DFT results

LaNiBi (P63/mmc), Pb at the Bi position (PbBi), 1 out of 12 by DFT-HSE06 (remark: doubtful: the average over energy may be far from the value at the Fermi level itself, and can even change the other way) => density of states N(E) averaged over approximately EF ± 0.4 eV 0.239 states/eV per atom
Sn2Ge9Si5 (Cm), Bi at the Ge position (BiGe) (site 2 of 9), 1 out of 27 by rSCAN (remark: doubtful: it includes the strain energy of another functional's geometry) => substitution energy E_sub 1.67 eV
Pd15AgSn4 (P4/mmm), Ga at the Sn position (GaSn) (site 2 of 2), 1 out of 8 by N12 => density of states N(E) averaged over approximately EF ± 0.4 eV 0.682 states/eV per atom
Mg8SiSn3 (Pm-3m) by DFT-HSE06 => average volume per atom 24.6 Å³/atom
Mg4Sn3 (Immm) by DFT-r2SCAN => a-axis length 3.297 Å, unit-cell edge length b 4.331 Å, unit-cell parameter c 22.80 Å, volumetric mass density 4.625 g cm⁻³, ⟨dNN⟩ 3.125 Å, minimum interatomic distance 3.082 Å
Ti3Ir2Zn3 (P-62m), (10-10) surface, 12.0 Å film by rev-vdW-DF2 => density of states N(E) averaged over approximately EF ± 0.2 eV 0.791 states/eV per atom
YSc4O (Cmcm) by DFT-PBEsol (remark: doubtful: it relaxed to a cell whose proportions differ from the given one's by over 8%) => density of states N(E) averaged over approximately EF ± 0.4 eV 1.114 states/eV per atom
CaNiCuSi2 (I-4m2), neutral Cu vacancy (VCu), periodic cell with 25 atoms by r²SCAN+rVV10 => density of states N(E) averaged over approximately EF ± 0.4 eV 0.470 states/eV per atom
Sr3GeO (Pnma), Cl substituting for O, 1 in 8 by DFT-PBEsol => substitution energy E_sub 3.12 eV
Pd4Au (Immm), (001) surface, 13.9 Å film by DFT-HSE06 => workfunction 5.07 eV
SrCa3AgPd3 (Pmm2) by SOGGA => calculated bandgap energy 0.00 eV
high-pressure clinoenstatite (MgSiO3) (C2/c), B at the Si position (BSi), 1 out of 8 by DFT-PBEsol => substitution energy E_sub 3.72 eV
Sn3GeO8(001) (Immm), t_film = 10.0 Å by DFT-PBEsol => conduction band minimum below the vacuum level 6.33 eV
BaPdI4O12 (P1), neutral O vacancy (VO) (site 9 of 12), periodic cell with 36 atoms by AM05 => calculated largest gap near EF 1.418 eV, calculated energy gap between occupied and unoccupied states 1.418 eV [measured: undoped BaPdI4O12 (P1): band gap = 1.97 eV (UV-vis diffuse reflectance)]
AuCuSn2 (P-3m1), (10-10) surface, 3.7 Å film by DFT-PBEsol => density of states N(E) averaged over approximately EF ± 0.2 eV 0.657 states/eV per atom
TiV2Ir (P42/mmc), neutral vanadium antisite on the Ir site, periodic cell with 32 atoms by DFT-HSE06 => density of states N(E) averaged over approximately EF ± 0.4 eV 0.623 states/eV per atom
Ca2Ru2BC (P4mm) by DFT (LDA) (remark: doubtful: it includes the strain energy of another functional's geometry) => enthalpy of mixing ΔH_mix from the P4/nmm end members CaRuB and CaRuC -6.508 meV atom⁻¹
Sr6Rh2Ag(10-10) (P-31m), t_film = 12.7 Å by DFT-PBEsol => density of states N(E) averaged over approximately EF ± 0.2 eV 0.678 states/eV per atom
SiGe (R3) by AM05 => calculated largest gap near EF 0.366 eV, calculated energy gap between occupied and unoccupied states 0.366 eV [measured: Si0.5Ge0.5 (alloy, amorphous): optical gap = 1.43 eV (film, hydrogenated a-Si,Ge:H, about 50 at.% Ge, magnetron sputtered, Tauc plot)]
As2O3 (P21) by DFT (LDA) => calculated bandgap energy 3.29 eV [measured: As2O3 (monoclinic, P21/c): band gap = 4.0 eV]
CdBr2, freestanding sheet by HSE12s => calculated largest gap near EF 4.685 eV, calculated energy gap between occupied and unoccupied states 4.685 eV
Ta2S (P4/nmm) by HSE06+D3(BJ) (remark: doubtful: it includes the strain energy of another functional's geometry) => formation enthalpy -0.79 eV per atom
Cs2PdF4 (P4/mmm), Ba at the Cs position (BaCs), 1 out of 8 by DFT-r2SCAN => substitution energy E_sub -2.30 eV
TiPd7Cu4 (P-3m1) by MACE-MPA-0 (machine-learned potential) => elastic stiffness coefficient c11 231.0 GPa, elastic stiffness coefficient c12 122.0 GPa, elastic stiffness coefficient c13 80.74 GPa, elastic stiffness coefficient c33 271.5 GPa, elastic stiffness coefficient c44 29.99 GPa